DFT results

| crystal | symmetry | system | method | remark | result | experiment |
|---|---|---|---|---|---|---|
| MgYSn2 | I4/mmm | - | r²SCAN+D3(BJ)+SOC | - | formation energy -0.49 eV/atom | - |
| InBi | F-43m | - | optPBE-vdW | - | calculated band gap 0.00 eV | - |
| t-Se | - | - | Hartree-Fock | - | calculated smallest direct gap 7.812 eV | smallest direct gap 1.95 eV (at an unstated temperature) |
| CuAu₂Ag₆Sn₃ | C2/m, monoclinic | - | PBEsol | - | density of states within about 0.4 eV of the Fermi level 0.308 states/eV per atom; shear modulus (Hill average) 24.63 GPa; Young's modulus (Hill average) 68.78 GPa; highest zone-centre vibration of the computed cell 162.0 cm⁻¹; Poisson's ratio (Hill average) 0.396; longitudinal speed of sound in a polycrystal 3.548 km/s | - |
| Zn₅Se₂Te₃ | I4̄m2, tetragonal | - | PET-OMAD-S (machine-learned potential) | - | lowest optical phonon at the zone centre (negative if imaginary) 43.00 cm⁻¹; mean lattice thermal conductivity at 300 K 10.34 W/(m K); lattice thermal conductivity across the c axis at 300 K 11.51 W/(m K); mean lattice thermal conductivity at 300 K with a single isotope of each element 10.66 W/(m K) | - |
| O1-NiO₂ | P3̄m1, trigonal | uniaxial [11̄00] strain of -1.6% | M06-SX | - | calculated band gap 3.15 eV | - |
| BaAuZn2 | R-3m | - | HSE06 | - | density of states within about 0.2 eV of the Fermi level 0.504 states/eV per atom; mean Fermi velocity 6.274 10⁵ m/s; shear modulus (Hill average) 14.79 GPa; Young's modulus (Hill average) 40.01 GPa; elastic constant C11 103.2 GPa; elastic constant C12 43.99 GPa | - |
| TiCrN | P4/nmm, tetragonal | - | r2SCAN | without LO-TO splitting | highest zone-center phonon frequency 629 cm-1 | - |
| Sc₂In₂YN₅ | R3̄m, rhombohedral | - | revTPSS | - | mean electron effective mass 0.35 m_e | - |
| Ta₂VCN₂ | Cm, monoclinic | lattice parameters set to Ta₂NbCN₂ values | HSE06 | - | density of states within about 0.2 eV of the Fermi level 0.511 states/eV per atom | - |
| Cs₄Cu₄Te₃Se | Cm, monoclinic | uniaxial [100] strain of -4.5% | r2SCAN | - | lattice constant a 11.12 Å; lattice constant b 10.71 Å; lattice constant c 8.593 Å; density 4.282 g/cm³; mean distance to the nearest neighbour 2.838 Å; shortest distance from Se to its first shell of neighbours 2.270 Å | - |
| KZnSb | F4̄3m, cubic | - | r2SCAN | - | density 4.495 g/cm³; mean distance to the nearest neighbour 3.005 Å; lattice constant a 6.940 Å; mean distance from the K site to its 4 nearest neighbours 3.005 Å | - |